First-principles data

formula, space group, case, method, remark, volume [Å³ per atom], lab value
CaTa2O6, #12, -, HSE06, -, 13.9, CaTa2O6 (Pnma): volume 12.41 Å³/atom (diffraction)
InAl2GaAs2Sb2, #6, +0.75% isotropic strain within the (010) plane, r2SCAN, -, 27.6, -
BaGeF6, #148, -, optPBE-vdW, -, 15.5, BaGeF6 (R-3m): volume 13.63 Å³/atom (diffraction)
Ni2CuAl, #123, -, MS-B86bl, -, 11.3, -
KNaZn2Sb2, P-3m1, -, PET-OMat-S (machine-learned potential), -, 29.5, -
BaCuBSe3, C2/m, at 4 GPa, r2SCAN, -, 22.4, -
Ge5Si3, #8, +1% isotropic strain within the (010) plane, Tersoff (force field), -, 21.9, -
Y8Si5C, #82, +1.2% isotropic strain within the (001) plane, HSEsol, -, 23.1, -
Si5Sn, #119, -, r2SCAN, -, 22.2, -
half-Heusler ZrIrSb, -, -, LDA, -, 20.2, -
Zr4NiCo, #97, -, PET-OMat-S (machine-learned potential), -, 18.4, -
Nb2CuC, P63/mmc, -, PBEsol, -, 13.7, -
CsHTe3, #4, -, WC, -, 36.2, -
double perovskite Sr2AlNbO6, -, -, LDA, -, 11.4, -
Pb2Sn2Se2TeS, #8, [010] axis strained uniaxially by +0.8%, r2SCAN0, -, 29.6, -
Sc2SbBi, #194, pressure: 1 GPa, PET-OMat-S (machine-learned potential), -, 26.4, -
Ti3Ge2Si4, #21, -, PBEsol, -, 14.4, -
LaMn2SbAs, #63, -, HSE06, doubtful, 23.5, -
Ca4LaB3O10, #8, pressure: 7.5 GPa, r2SCAN, -, 12.1, Ca4LaB3O10 (Cm) at ambient pressure: volume 13.01 Å³/atom (diffraction)
SiGe, P-3m1, -, TPSS, -, 21.1, -
TaTi5C3N3, #99, -, PBEsol, -, 9.8, -
CNb2, #164, -, BEEF-vdW, -, 14.2, -
cubic CaZrF6, #225, -, r2SCAN, -, 19.4, -
LuLi5F8, I-4m2, -, optB88-vdW, -, 10.1, -
SrV2O6, #12, pressure: 2 GPa, PBEsol, -, 12.5, SrV2O6 (Pnma) at ambient pressure: volume 12.49 Å³/atom (diffraction)
Ru2Al3, I4/mmm, +1% uniaxial strain along [100], PET-OMat-S (machine-learned potential), -, 13.9, -
GaAs, #136, +3.6% isotropic strain within the (001) plane, Tersoff (force field), -, 24.9, unstrained GaAs (F-43m): volume 22.59 Å³/atom (diffraction)
Mg2Pd3Zn, #123, -, HSE12, -, 15.2, -
Pt2GaSi, #123, -, r2SCAN, -, 14.6, -
CaCuP, #194, -, r2SCAN, -, 18.3, -
Mg4RhAg, #123, pressure: 3 GPa, HISS+SOC, -, 17.3, -
LiSr2NS, #123, -, r2SCAN, -, 20.8, -